First-principles data

Q: What does HSE06 hybrid DFT give for ordered Sn2SiTe0.5Se0.5 (P-6m2)?
A: The calculated VBM–CBM gap is 0.0 eV.

Q: What does HSE06+D3(BJ) give for chlorine (Pbca)?
A: The orientationally averaged effective hole mass (harmonic average) is 1.905 m_e.

Q: What does SOGGA give for ZrFeH (Pmma)?
A: The density of states N(E) averaged over approximately EF ± 0.2 eV is 0.461 states/eV per atom, the spin polarisation near the Fermi level is 39.91 %, the maximum local spin moment is 1.192 μB, the magnetocrystalline anisotropy energy (positive for an easy axis) is -0.015 meV per atom, the magnetocrystalline anisotropy energy per unit volume (positive values favor an easy axis) is -0.213 MJ/m³ and the local orbital moment on the most magnetic species is 0.032 μB.

Task: estimate the mBEEF result for NbO2 (Fm-3m).
Answer: density of states N(E) averaged over approximately EF ± 0.2 eV 1.172 states/eV per atom, average band velocity magnitude at EF 1.811 10⁵ m/s and energy difference ΔE with respect to the I41/a phase 330.3 meV per atom

Q: What does HISS+SOC give for Si (R-3m) (remark: doubtful: it relaxed to a cell whose proportions differ from the given one's by over 8%)?
A: The density of states N(E) averaged over approximately EF ± 0.2 eV is 0.360 states/eV per atom and the average band velocity magnitude at EF is 17.51 10⁵ m/s.

Q: What does HSE06+D3 give for niobium trisulfide-I (P-1) (-0.8% (001) biaxial strain)?
A: The calculated VBM–CBM gap is 1.1 eV.
Experiment gives unstrained NbS3 (P-1) a band gap of 1.0 eV (photoconduction edge).

Task: estimate the HSE06 hybrid DFT result for CaAu5Pb2 (Immm) (remark: doubtful: it includes the strain energy of another functional's geometry).
Answer: formation energy per atom -0.2 eV/atom

Q: What does rVV10 give for C7H5Br2NO2 (P-1) (+2% uniaxial strain along [010]) (remark: doubtful)?
A: The average electron effective mass is 6.14 m_e.

Task: estimate the HSE06 hybrid DFT result for K2NaTa3O9 (P-3m1).
Answer: calculated VBM–CBM gap 3.6 eV

Q: What does WC give for TaTi2C2 (P6_3/mmc)?
A: The density of states N(E) averaged over approximately EF ± 0.2 eV is 0.637 states/eV per atom.

Task: estimate the PET-OMat-S (machine-learned potential) result for SrCo2Ga2 (Fddd).
Answer: lowest optical-branch frequency at the BZ center (negative for an imaginary mode) 58.89 cm-1

Task: estimate the r2SCAN meta-GGA result for Sr2NiTeO6 (Immm) (spins parallel).
Answer: magnetization M 0.2 Bohr magnetons per atom

Task: estimate the rVV10 result for C8H12N4 (P-1) (+2.4% uniaxial deformation along [001], cell otherwise fixed) (remark: doubtful).
Answer: orientationally averaged effective hole mass (harmonic average) 7.705 m_e

Q: What does DFT (PBEsol) give for Nb5Te4 (I4/m) (+0.5% (001) biaxial strain)?
A: The mean atomic volume is 21 Å^3/atom.
As measured, unstrained Nb5Te4 (I4/m) has a volume of 21.63 Å³/atom (diffraction).

Q: What does DFT (PBEsol) give for CoPd7 (Fm-3m)?
A: The elastic stiffness coefficient c44 is 99.05 GPa, the maximum local spin moment is 2.173 μB, the Poisson's ratio (Voigt–Reuss–Hill average) is 0.346, the longitudinal wave speed cL in a polycrystal is 5.034 km/s, the S-wave velocity of the polycrystalline material is 2.445 km/s and the Debye temperature from elastic wave velocities is 337.9 K.

Task: estimate the HSE06 hybrid DFT result for fcc rhodium metal (+2% (110) biaxial strain).
Answer: mean atomic volume 14 Å^3/atom
In the lab, unstrained Rh (Fm-3m) shows a volume of 13.75 Å³/atom (diffraction).

Task: estimate the r2SCAN+rVV10 result for NiTlSe (C2/m).
Answer: calculated VBM–CBM gap 0.0 eV

Task: estimate the DFT-LDA result for ordered In0.5Ga0.5BN2 (P3m1).
Answer: bulk elastic modulus 229 GPa

Task: estimate the PBEsol+D3(BJ) result for SrCuSeF (P4/nmm) (+1.5% (001) biaxial strain) (remark: doubtful).
Answer: orientationally averaged effective hole mass (harmonic average) 0.625 m_e

Q: What does r2SCAN meta-GGA give for PdCoSn6 (R-3)?
A: The ρ is 7.687 g/cm³, the mean nearest-neighbour (NN) spacing is 2.521 Å, the unit-cell edge length a is 6.104 Å, the unit cell dimension c is 17.63 Å and the mean Co-site bond distance (CN = 6) is 2.497 Å.

Task: estimate the vdW-DF3-opt2 result for Zr8In4Zn3Ga (I4/mmm).
Answer: density of states N(E) averaged over approximately EF ± 0.4 eV 0.723 states/eV per atom

Q: What does MS-PBEl give for TiW2Mo4Al (R3m)?
A: The calculated VBM–CBM gap is 0.0 eV.

Task: estimate the r2SCAN meta-GGA result for Cu2ZnGeTe4 (Ama2) (+0.75% uniaxial strain parallel to [010]).
Answer: unit-cell edge length a 8.527 Å, b-axis lattice constant 8.595 Å, unit cell dimension c 11.92 Å, ρ 5.898 g/cm³, mean nearest-neighbour (NN) spacing 2.581 Å and minimum first-shell coordination distance d_min of Zn 2.627 Å
Experiment gives unstrained Cu2ZnGeTe4 (stannite, I-42m) a density of 6.067 g/cm³ (300 K, X-ray).

Q: What does HSE06 hybrid DFT give for Ta2VO6 (P42/mnm) (remark: not the ground state)?
A: The calculated VBM–CBM gap is 1.0 eV.

Q: What does PET-MAD-S 1.6 (machine-learned potential) give for MgCuSe2 (P-6m2)?
A: The Voigt–Reuss–Hill shear modulus is 14.53 GPa, the Young's modulus E in the Hill approximation is 40.35 GPa, the elastic stiffness coefficient c11 is 80.54 GPa, the elastic stiffness coefficient c12 is 67.10 GPa, the elastic stiffness coefficient c13 is 29.31 GPa and the elastic stiffness coefficient c33 is 129.4 GPa.

Q: What does r2SCAN meta-GGA give for Zr5Au3 (P4/mmm)?
A: The bulk elastic modulus is 130 GPa.

Q: What does r2SCAN meta-GGA give for Fe6CoPt2Ni3 (P4mm) (remark: doubtful: it includes the strain energy of another functional's geometry)?
A: The formation energy per atom is -0.1 eV/atom.

Q: What does GLLB-SC give for Ga2S3 (Cm) (+0.8% uniaxial strain along [001]) (remark: doubtful)?
A: The orientationally averaged effective hole mass (harmonic average) is 1.189 m_e.

Q: What does r2SCAN meta-GGA give for C5Cl3MnO5Sn (P2_1/c)?
A: The average electron effective mass is 1.90 m_e.

Q: What does r2SCAN meta-GGA give for B6As5Sb (Pm) (ε_biax = -3% in the (100) plane, all other strains zero)?
A: The average electron effective mass is 0.30 m_e.

Task: estimate the DFT (PBEsol) result for Cs4MgCdSi2 (C2/m).
Answer: lowest optical-branch frequency at the BZ center (negative for an imaginary mode) 35.98 cm-1

Q: What does vdW-DF-C09 give for CoNi2Sn (P4/mmm)?
A: The density of states N(E) averaged over approximately EF ± 0.2 eV is 1.082 states/eV per atom, the average band velocity magnitude at EF is 1.630 10⁵ m/s, the spin polarisation near the Fermi level is -64.03 % and the maximum local spin moment is 0.740 μB.